{"compound": "Ag3ZrF7", "space_group": "Cm, #8", "method": "PBEsol", "static dielectric constant ε0": 13}
{"compound": "RbTaSCl4", "space_group": "C2", "method": "PBEsol", "static dielectric constant ε0": 8}
{"compound": "GaN (gallium(III) nitride)", "method": "PBEsol", "static dielectric constant ε0": 10, "experiment": "static permittivity = 9 (hexagonal, 298 K)"}
{"compound": "Ba2LaNbO6", "space_group": "C2/m, #12", "system": "+1% [010] uniaxial strain", "method": "r²SCAN+D3(BJ)", "static dielectric constant ε0": 48, "experiment": "unstrained Ba2LaNbO6 (C2/m): static permittivity = 45 (Hakki-Coleman resonator)"}
{"compound": "In2Al3PAs4", "space_group": "I-4m2, #119", "system": "at p = 4 GPa", "method": "r2SCAN", "static dielectric constant ε0": 11}
{"compound": "Sr4SeTeS2", "space_group": "Cmmm", "method": "PBEsol", "static dielectric constant ε0": 14}
{"compound": "Mg2CdZnTe4", "space_group": "P-4m2, #115", "method": "PBEsol", "static dielectric constant ε0": 10}
{"compound": "Lu2OSeF2", "space_group": "R-3m", "system": "-2% biaxial strain in the (11-20) plane", "method": "PBEsol", "static dielectric constant ε0": 15}
{"compound": "NaNCO", "space_group": "Cmcm, #63", "method": "r2SCAN", "static dielectric constant ε0": 5}
{"compound": "Ga2AlN3", "space_group": "I-4m2", "system": "-2.25% biaxial strain in the (110) plane", "method": "PBEsol", "static dielectric constant ε0": 9}
{"compound": "LaOH", "space_group": "F-43m, #216", "method": "PBEsol", "static dielectric constant ε0": 17}
{"compound": "davemaoite (calcium metasilicate)", "space_group": "Pm-3m, #221", "system": "(110) in-plane biaxial strain of +3%", "method": "LDA", "static dielectric constant ε0": 28, "experiment": "unstrained CaSiO3 (wollastonite, P-1): static permittivity = 6.6"}
{"compound": "Al4SbAs3", "space_group": "P-43m", "method": "PBEsol", "remark": "doubtful", "static dielectric constant ε0": 12}
{"compound": "Ba2SiSe4", "space_group": "P21/m, #11", "method": "r²SCAN+D3(BJ)-ATM", "static dielectric constant ε0": 13}
{"compound": "MgSbSe2I", "space_group": "C2/m, #12", "system": "-0.8% [100] uniaxial strain", "method": "r2SCAN", "static dielectric constant ε0": 23}
{"compound": "SrCaAl2Si2O8F2", "space_group": "C2, #5", "method": "r2SCAN", "static dielectric constant ε0": 9}